AM05 run on orthorhombic ZnMgNa2B2N4 in C222, #21 (remark: doubtful: it includes the strain energy of another functional's geometry) finished: mixing energy relative to NaMgBN2 and NaZnBN2 in the I-4m2 structure = 0.353 meV/atom
PBEsol run on orthorhombic NbW3C4 in Amm2, #38 (remark: without LO-TO splitting) finished: highest optical phonon frequency at Γ = 716 1/cm
r2SCAN run on tetragonal GaRh2BaAs in I4mm, #107, (100) biaxial strain, ε = -0.5% finished: c = 12.04 Å, density = 7.634 g/cc, average nearest-neighbor distance = 2.625 Å, shortest Rh–neighbor distance in the first coordination shell = 2.417 Å, longest Rh bond length in the first coordination shell = 2.458 Å, strain perpendicular to the (100) plane = 0.351 %
PBEsol run on orthorhombic SrLu2O4 (strontium lutetium oxide) in Cmcm, #63 finished: ΔH_f = -3.4 eV per atom
PBEsol+D3(BJ) run on tetragonal SnZnLi2Te4 in I-42m, #121 finished: harmonic mean of the directional hole effective masses = 0.286 m_e
PET-MAD-S 1.6 (machine-learned potential) run on monoclinic Hg3CdSSe3 in Pm, #6 finished: transverse wave speed c_T in a polycrystalline solid = 1.378 km s⁻¹, Debye characteristic temperature from elastic data = 151.2 K
PET-OMat-S (machine-learned potential) run on monoclinic Zn2Li2RbCsS4 in C2, #5 finished: bulk modulus = 33 GPa
PBEsol run on orthorhombic InAg in Pmma, #51 finished: density of states within about 0.2 eV of the Fermi energy = 0.282 states/eV per atom, Fermi velocity averaged over the Fermi surface = 8.991 10⁵ m/s, direction-averaged ω_p = 6.761 eV, (ρλ)_avg over directions = 12.53 10⁻¹⁶ Ω m²
AM05 run on TiNbZn2 in P4/mmm finished: ΔH_f = -0.2 eV per atom
PBEsol run on RhAl3 in Pm-3n (remark: without LO-TO splitting) finished: highest optical phonon frequency at Γ = 577 1/cm
HSE06 run on rhombohedral FeMnLa2O6 in R-3, #148 finished: lowest q = 0 optical phonon frequency ν_opt (minus sign if imaginary) = 65.06 1/cm
PBEsol run on orthorhombic RuGe2 in Pnnm, #58 (remark: without LO-TO splitting) finished: highest optical phonon frequency at Γ = 279 1/cm
vdW-DF3-opt2 run on tetragonal TlF (thallium monofluoride) in P4/nmm, #129, under 1.5 GPa pressure (remark: without LO-TO splitting) finished: highest optical phonon frequency at Γ = 212 1/cm
rVV10 run on trigonal Ga2SeS in P3m1, #156, uniaxial strain ∥ [1-100]: +1% finished: energy relative to the unstrained structure = 0.629 meV/atom, uniaxial tensile stress (negative in compression) = 0.844 GPa
r2SCAN+D3(BJ)-ATM run on tetragonal Au4Ti in I4/m, #87 finished: cell volume per atom = 17 Å³ per atom
LDA+SOC run on tetragonal In2AuAsTe2 in I-4m2, #119 finished: bulk modulus = 56 GPa
PET-MAD-S 1.6 (machine-learned potential) run on trigonal Pb2SiGe2C in P3m1, #156 finished: Debye characteristic temperature from elastic data = 238.7 K
PBEsol run on trigonal Nb3TaTi2 in P3m1, #156 finished: density of states within about 0.2 eV of the Fermi energy = 1.449 states/eV per atom, Hill shear modulus = 39.35 GPa, Young's modulus (Voigt–Reuss–Hill average) = 109.2 GPa, C11 = 212.1 GPa, C12 = 152.3 GPa, C13 = 121.6 GPa
HSEsol run on tetragonal BiZrTi in I4/mmm, #139 finished: calculated electronic band gap = 0.0 eV
r2SCAN run on orthorhombic BiPO4 (bismuth orthophosphate) in Cmcm, #63, under 8 GPa pressure finished: cell volume per atom = 12 Å³ per atom; vs observed: BiPO4 (P21/m) at ambient pressure: volume = 13.44 Å³/atom (diffraction)
ωB97X run on orthorhombic CdZnLa2Cs2Te6 in Amm2, #38 finished: calculated lowest direct bandgap = 6.764 eV
AM05 run on tetragonal Zn2CuTa3 in P4/mmm, #123 finished: density of states within about 0.2 eV of the Fermi energy = 0.549 states/eV per atom
PBEsol run on tetragonal ZnCd4O5 in I4, #79 (remark: without LO-TO splitting) finished: highest optical phonon frequency at Γ = 426 1/cm
PBEsol run on tetragonal Ga4ScN5 in I-4m2, #119 finished: ΔH_f = -0.8 eV per atom
revPBE0 run on rhombohedral VCu3S3Se in R3m, #160 finished: calculated electronic band gap = 2.6 eV
HSE06 run on tetragonal AlGaN2 in P4/nmm, #129 finished: calculated lowest direct bandgap = 3.673 eV
r2SCAN run on monoclinic Ti4AsSbBi2 in P2/m, #10 finished: ΔH_f = -0.4 eV per atom
r2SCAN run on orthorhombic AuSr2 in Pnnm, #58, (010) biaxial strain, ε = +2.4% finished: density of states within about 0.2 eV of the Fermi energy = 0.595 states/eV per atom, energy relative to the unstrained structure = 4.016 meV/atom, average in-plane stress (σ_xx + σ_yy)/2 (tensile > 0) = 0.565 GPa
HSE06 run on tetragonal RuCuCaSi2 in I-4m2, #119 finished: cell volume per atom = 16 Å³ per atom
PBEsol run on trigonal AlGa5PAs5 in P3m1, #156 finished: electron effective mass = 0.09 m_e
HSE06 run on trigonal PdCoHf2Ge2 in P3m1, #156 finished: calculated electronic band gap = 0.0 eV
PET-MAD-S 1.6 (machine-learned potential) run on Mg2Sc2Rh3 in R-3m finished: lowest q = 0 optical phonon frequency ν_opt (minus sign if imaginary) = 94.59 1/cm